{"formula": "Na2CdSnSeS3", "sg": "P1, No. 1", "xc": "MACE-MPA-0 (machine-learned potential)", "volume [Å^3/atom]": 29}
{"formula": "Pb7SnTe8", "sg": "P4/mmm", "xc": "PET-OMat-S (machine-learned potential)", "volume [Å^3/atom]": 35}
{"formula": "CsScTe2", "sg": "R-3m, No. 166", "xc": "vdW-DF", "volume [Å^3/atom]": 38}
{"formula": "Sn3Ge2", "sg": "Imm2", "case": "at 0.5 GPa", "xc": "r2SCAN", "volume [Å^3/atom]": 30}
{"formula": "LaPtGe3", "sg": "I4mm, No. 107", "case": "+1.5% uniaxial strain along [001]", "xc": "MACE-MPA-0 (machine-learned potential)", "volume [Å^3/atom]": 21}
{"formula": "Ti4GeC2P", "sg": "P-6m2, No. 187", "xc": "PET-OMAD-S (machine-learned potential)", "volume [Å^3/atom]": 13}
{"formula": "Cd5HgSe4Te2", "sg": "P3m1, No. 156", "case": "+1.5% uniaxial strain along [11-20]", "xc": "HSE06", "volume [Å^3/atom]": 31}
{"formula": "RbLiZnS2", "sg": "C2/c, No. 15", "xc": "HSE06", "volume [Å^3/atom]": 23}
{"formula": "TiAg2In", "sg": "P4mm", "xc": "MS1", "volume [Å^3/atom]": 18}
{"formula": "Ti2NiB2", "sg": "P4/mbm, No. 127", "xc": "SevenNet-0 (machine-learned potential)", "volume [Å^3/atom]": 10}
{"formula": "La3Zn2Ga", "sg": "P4/mmm, No. 123", "case": "+1.5% biaxial strain in the (100) plane", "xc": "r2SCAN", "volume [Å^3/atom]": 27}
{"formula": "CdSiGeO5", "sg": "C2/c, No. 15", "xc": "HSE06", "volume [Å^3/atom]": 11}
{"formula": "K2HfCl2I4", "sg": "C2/m, No. 12", "xc": "HSE06", "volume [Å^3/atom]": 39}
{"formula": "Ti2V3C4", "sg": "C2/m, No. 12", "case": "at 4 GPa", "xc": "r²SCAN+D3(BJ)", "volume [Å^3/atom]": 10}
{"formula": "ordered In1.25Ga0.25Al0.5O3", "sg": "P1, No. 1", "case": "+1% biaxial strain in the (100) plane", "xc": "PBEsol", "volume [Å^3/atom]": 12}
{"formula": "Cu10CoNi", "sg": "I4/mmm, No. 139", "xc": "PET-OMat-S (machine-learned potential)", "volume [Å^3/atom]": 12}
{"formula": "TiPt4Al", "sg": "Cmmm, No. 65", "xc": "MACE-MPA-0 (machine-learned potential)", "volume [Å^3/atom]": 15}
{"formula": "PbMnF6", "sg": "R-3, No. 148", "xc": "r2SCAN", "volume [Å^3/atom]": 15}
{"formula": "ZrPtGa", "sg": "P63/mmc, No. 194", "case": "+1.5% uniaxial strain along [11-20]", "xc": "PBEsol", "volume [Å^3/atom]": 17}
{"formula": "Cs2Na2ZrS3Se", "sg": "P1, No. 1", "xc": "PBEsol", "volume [Å^3/atom]": 37}
{"formula": "Na2O", "sg": "Fm-3m", "lab value": "volume = 14.25 Å³/atom (diffraction)", "xc": "r2SCAN", "volume [Å^3/atom]": 14}
{"formula": "ZrCo2P2", "sg": "P-3m1, No. 164", "xc": "mBEEF", "volume [Å^3/atom]": 14}
{"formula": "La2Ir2Ni", "sg": "Immm, No. 71", "case": "+4.5% biaxial strain in the (001) plane", "xc": "PET-OMat-S (machine-learned potential)", "volume [Å^3/atom]": 22}
{"formula": "CsLiS2", "sg": "Imm2", "xc": "HSE06", "volume [Å^3/atom]": 38}
{"formula": "Zr3SSeTe4", "sg": "P3m1, No. 156", "case": "-2% biaxial strain in the (0001) plane", "xc": "LDA", "volume [Å^3/atom]": 25}
{"formula": "Ba2LaO3F", "sg": "P4/nmm", "xc": "r²SCAN+D3(BJ)", "volume [Å^3/atom]": 20}
{"formula": "ordered Ge0.8Sn0.2Te", "sg": "R-3m, No. 166", "xc": "PET-MAD-S 1.6 (machine-learned potential)", "volume [Å^3/atom]": 28}
{"formula": "Mg2ZnS2Se", "sg": "Cmc21, No. 36", "xc": "PET-OMAD-S+D3(BJ) (machine-learned potential)", "volume [Å^3/atom]": 22}
{"formula": "BaIrRhB2", "sg": "F222, No. 22", "xc": "HSE06", "volume [Å^3/atom]": 18}
{"formula": "CaCuP", "sg": "P63/mmc, No. 194", "xc": "PBEsol", "volume [Å^3/atom]": 18}
{"formula": "Hg2Zn5S5Te2", "sg": "R3m, No. 160", "xc": "PBEsol", "volume [Å^3/atom]": 23}
{"formula": "Ti2Ru4RhAl3", "sg": "P4mm, No. 99", "xc": "PET-OMat-S (machine-learned potential)", "volume [Å^3/atom]": 14}